First-principles data

At the r²SCAN level, TiCoSi (space group P-62m, #189) (uniaxially strained by +2.4% along [11-20], zero transverse strain) shows a mean distance to the nearest neighbour of 2.410 Å, a shortest distance from Si to its first shell of neighbours of 2.318 Å and a longest distance from Si to its first shell of neighbours of 2.627 Å.
According to HSE06, ordered W0.5Mo0.5 (space group Cmmm, #65) has a density of states within about 0.2 eV of the Fermi level of 0.357 states/eV per atom and a mean Fermi velocity of 9.883 10⁵ m/s.
At the PBEsol+D3 level, β-cristobalite-type germania (space group I-42d, #122) shows a calculated smallest direct gap of 3.806 eV. Measurements on GeO2 (rutile, P42/mnm) find a band gap of 4.68 eV.
At the PBEsol level, Sr2AgAuPSb (space group Cm, #8) shows a bulk modulus of 58 GPa.
At the OFR2 level, lanthanum hafnate (space group C2/m, #12) (in the La2Ti2O7 lattice) shows a calculated band gap of 3.82 eV. In experiments on La2Hf2O7 (Fd-3m), the band gap is 5.6 eV (film, photoconductivity).
At the HISS+SOC level, TiTaW2 (space group F-43m, #216) shows a volume of 16.3 Å³ per atom.
At the r²SCAN level, α-vanadium(V) oxide (space group Pmmn, #59) (remark: without LO-TO splitting) shows a top optical phonon of 1055 cm⁻¹. In the lab, it shows a highest zone-centre phonon of 996 cm⁻¹ (layered V2O5 (PDF 41-1426), powder, operando Raman spectroscopy).
At the HSE06 level, MgZrTeO6 (space group P312, #149) (+1% (11-20) biaxial strain) shows a calculated smallest direct gap of 4.364 eV, an energy relative to the unstrained cell of 1.307 meV/atom and a mean in-plane stress, positive in tension of 1.685 GPa.
According to r²SCAN0, CuAlTe2 (space group I-42d) has a calculated band gap of 3.19 eV. Measurements on it find a band gap of 2.06 eV.
According to PBEsol, indium tantalate (space group C2/m, #12) has a lowest optical phonon at the zone centre (negative if imaginary) of 67.54 cm⁻¹, a mean lattice thermal conductivity at 300 K of 6.280 W/(m K) and a mean lattice thermal conductivity at 300 K with a single isotope of each element of 6.284 W/(m K).
At the PBEsol level, TiRu2CN2 (space group Cm, #8) shows a density of states within about 0.2 eV of the Fermi level of 0.553 states/eV per atom, a Drude plasma energy (mean over directions) of 2.696 eV and a resistivity times mean free path, ρλ (mean over directions) of 17.83 10⁻¹⁶ Ω m².
At the HSE06 level, cesium peroxide (space group Cmce, #64) (+2.25% strain applied along the [010] axis) shows a calculated band gap of 3.25 eV.
According to PBEsol, MgLu3Y2 (space group P4/mmm, #123) has a lowest optical phonon at the zone centre (negative if imaginary) of 46.13 cm⁻¹.
According to DD-r²SCANH, HgSnF6 (space group R-3, #148) has a calculated band gap of 7.31 eV.
At the r²SCAN+SOC level, Cu3Au-type Ni3In (-2.4% strain applied along the [001] axis) shows a calculated band gap of 0.00 eV. In the lab, unstrained Ni3In (P63/mmc) shows a band gap of 0 eV (a metal, no gap).
At the OFR2 level, Co2AlGe2 (space group P-3m1) (on the lattice of Co2AlSi2) shows a calculated band gap of 0.00 eV.